Calculated properties

* tetragonal IrAl₅ in #140, neutral iridium vacancy (VIr), 48-atom supercell: optB88-vdW DOS near EF (about ±0.4 eV) 0.333 states/eV per atom
* In4Ga4As5Sb3 in Amm2, Te substituting for Sb (site 2 of 2), 1 in 6: HSE (remark: doubtful) substitution energy 0.2 eV
* Ti3AgCu4 in Pmm2, neutral Cu vacancy (next to 4 Ag, 6 Cu and 2 Ti), 32-atom cell: optB86b-vdW DOS near EF (about ±0.4 eV) 0.875 states/eV per atom
* NaNiO2 in P21/c, (110) surface, 11.7 Å film: r²SCAN magnetization M 0.2 μ_B/atom
* Sr2Ag2NiO2Se2 in I4/mmm, (100) surface, 7.9 Å film: CHGNet 0.3.0 (machine-learned potential) E_surf 0.6 J/m²
* trigonal Si₂GeSn in #164: GGA-PBEsol DOS near EF (about ±0.4 eV) 0.074 states/eV per atom
* monoclinic TaPtSi in #11: MACE-MPA-0 (machine-learned potential) Hill shear modulus 54.75 GPa, E_Hill 148.2 GPa, Poisson's ratio (Voigt–Reuss–Hill average) 0.354, vL (polycrystal) 4.124 km/s, polycrystalline transverse sound velocity 1.961 km/s, Debye temperature from elastic constants 262.2 K [observed: TaPtSi (Pnma): Debye temperature 318 K (polycrystal, calorimetric, low-temperature specific heat)]
* rhombohedral Zn₇S₄Se₃ in #146, substitutional arsenic on the selenium site (AsSe), sublattice concentration 1/6: r2SCAN+SOC substitution energy 2.4 eV
* orthorhombic germanium disulphide(010) surface in #43, 9.4 Å thick: TPSS (remark: doubtful: it includes the strain energy of another functional's geometry) E_surf 0.2 J/m²
* Au2GaTe3 in Cc: r²SCAN volume 30 Å³ per atom
* hexagonal Y₂Ir₃Ga in #194, neutral iridium vacancy (VIr), 36-atom cell, μi = μi(pure element): r²SCAN energy of formation 2.3 eV
* D019 Ti₃Sn(10-10) surface in #194, 10.1 Å thick: BEEF-vdW DOS near EF (about ±0.2 eV) 1.509 states/eV per atom
* triclinic Ca₃PtZn₃ in #2, substitutional copper on the zinc site (CuZn) (9-fold site), sublattice concentration 1/12: HSE DOS near EF (about ±0.4 eV) 0.479 states/eV per atom
* CaZnPb, (10-10) film, about 12 Å thick, with In for the outermost Zn: HSE DOS near EF (about ±0.2 eV) 0.415 states/eV per atom
* tetragonal Hf₂PdNi₉ in #123, neutral palladium vacancy (VPd), 48-atom supercell: r²SCAN (remark: doubtful) total magnetization of the cell 9.675 μ_B
* monoclinic NiAu₂Zn₂(001) surface in #12, 5.3 Å thick: LDA DOS near EF (about ±0.2 eV) 0.381 states/eV per atom
* trigonal SrLaCu₂Sb₂(11-20) surface in #164, 8.8 Å thick: r²SCAN E_surf 1.0 J/m²
* SrAgTeF in P4/nmm: PBEsol+D3(BJ) calculated Eg (direct) 1.174 eV
* HfTiN in P3m1, (11-20) surface, 6.2 Å film: PET-OMat-S (machine-learned potential) E_surf 2.1 J/m²
* orthorhombic NbCo₅(100) surface in #65, 7.1 Å thick: HSE (remark: doubtful: it includes the strain energy of another functional's geometry) E_surf 1.7 J/m²
* NiCu₂Al₂, film with its surfaces parallel to the (010) planes, approximately 7 Å in thickness, {001}-oriented in the parent tetragonal frame, gallium in place of the outermost aluminum: LDA calculated energy band gap 0.0 eV
* monoclinic ZrNbSe₂Te₂ in #10, neutral selenium vacancy (VSe), 24-atom supercell: rVV10 DOS near EF (about ±0.4 eV) 0.524 states/eV per atom
* Ti₆Bi₂P, film with its surfaces parallel to the (10-10) planes, thickness ≈ 12 Å, indices referred to the ordered cell, Ta substituted for the outermost Ti: GGA-PBEsol work function φ 4.1 eV
* tetragonal NpCu₂Ge₂ in #139, substitutional nickel on the copper site (NiCu), sublattice concentration 1/10: r²SCAN total magnetization of the cell 19.3 μ_B, max. atomic spin moment ms 3.782 μ_B
* BeCdSe2 in Pmc21, (010) surface, 7.0 Å film: r2SCAN+D3(BJ) conduction band minimum below the vacuum level 3.3 eV
* IrRh2In4, (10-11) film, about 8 Å thick (on the ordered crystal's own axes), with Al for the outermost In: LDA work function φ 4.2 eV
* half-Heusler HfRhAs in #216: r²SCAN volume 18 Å³ per atom
* Pd5Al2 in C2/c, (001) surface, 3.6 Å film: PET-MAD-S 1.6 (machine-learned potential) E_surf 1.7 J/m²
* VTaC₂, film with its surfaces parallel to the (100) planes, roughly 13 angstroms thick: r²SCAN DOS near EF (about ±0.2 eV) 0.415 states/eV per atom
* tetragonal Pt₄PdZn₅(110) surface in #123, 4.0 Å thick: LDA DOS near EF (about ±0.2 eV) 0.347 states/eV per atom
* monoclinic MgSnSi₂O₆ in #15, neutral magnesium antisite on the tin site (MgSn), 60-atom cell, μi = μi(pure element): HSE energy of formation -3.1 eV
* Ca3MnGa3Ge2, (10-10) film, about 12 Å thick (on the ordered crystal's own axes), with Y for the outermost Ca: GGA-PBEsol DOS near EF (about ±0.2 eV) 0.496 states/eV per atom, degree of spin polarisation around EF -41.56 %, max. atomic spin moment ms 3.218 μ_B